Computed values

GaSb (R-3m); r²SCAN+rVV10; crystallographic density Dx 5.58 g/cm3; E_coh 2.77 eV atom⁻¹; density of states at the Fermi level 0.392 per eV per atom; vs experiment: GaSb (F-43m): cohesive energy = 139 kcal/mol (four-coordinate structure); GaSb (zincblende, F-43m): density = 5610 kg/m³ (298 K)
ZrNb3Cr2Mn6 intermetallic (Cm, #8), (001) face; r2SCAN; surface energy 2.3 J/m2
α-Mg2P2O7 (P21/c); r2SCAN; formation energy from the elements -2.8 eV atom⁻¹
Hg2GeSe4 (Fd-3m, #227); r²SCAN+rVV10; cell volume per atom 25 Å³ per atom; vs experiment: Hg2GeSe4 (I-4): volume = 25.93 Å³/atom (diffraction)
Y2NiSiO6 (C2/c, #15); r²SCAN+U; total magnetic moment per atom 0.0 μB per atom
MgAgIn3Bi4 intermetallic (P-43m, #215); r²SCAN+rVV10; cell volume per atom 34 Å³ per atom
Zr8MnRu3O2 (R-3m); r2SCAN; formation energy from the elements -1.1 eV atom⁻¹
zinc silicate (Zn2SiO4) (P4122, #91); r2SCAN; formation energy from the elements -2.2 eV atom⁻¹; vs experiment: Zn2SiO4 (R-3): formation enthalpy = -1643.1 kJ/mol (298 K)